Computed values

[DFT (PBEsol)] rock-salt SnTe in Fm-3m: m.p. = 961.3 K [measured: melting point = 1080 K (halite, maximum melting point)]
[r2SCAN meta-GGA] B1 LiF, at 5 GPa: m.p. = 1596 K [measured: LiF (Fm-3m) at ambient pressure: melting point = 847 °C (approximate)]
[r2SCAN meta-GGA] TlBiTe2 in R-3m: m.p. = 901.4 K [measured: melting point = 535 °C]
[r2SCAN meta-GGA] cubic ZnTe: m.p. = 1431 K [measured: melting point = 1300 °C (congruent melting point)]
[DFT (PBEsol)] Cu2O in Pn-3m, at 3 GPa: m.p. = 1051 K [measured: Cu2O (cuprite, Pn-3m) at ambient pressure: melting point = 1235 °C]
[DFT (PBEsol)] rhombohedral Sb in R-3m, at 3 GPa: m.p. = 725.5 K [measured: Sb (R-3m) at ambient pressure: melting point = 630 °C (rounded to nearest 10 C)]
[r2SCAN meta-GGA] chalcopyrite AgGaS2: m.p. = 1297 K [measured: melting point = 1020 °C, or 1293 K (chalcopyrite, single crystal)]
[DFT (PBEsol)] galena (PbS) in Fm-3m: m.p. = 1327 K [measured: melting point = 1114 °C (NaCl type)]
[DFT (PBEsol)] ScCu2 in I4/mmm (remark: doubtful: the result may have an error that comes from the set-up or the analysis): m.p. = 1068 K [measured: melting point = 1263 K]
[r2SCAN meta-GGA] antifluorite Mg2Sn, at 2 GPa: m.p. = 1100 K [measured: Mg2Sn (cubic, Fm-3m) at ambient pressure: melting point = 778 °C]
[r2SCAN meta-GGA] rocksalt BaTe: m.p. = 2121 K [measured: melting point = 1510 °C]
[r2SCAN meta-GGA] rocksalt RbCl in Fm-3m: m.p. = 873.1 K [measured: melting point = 988 K]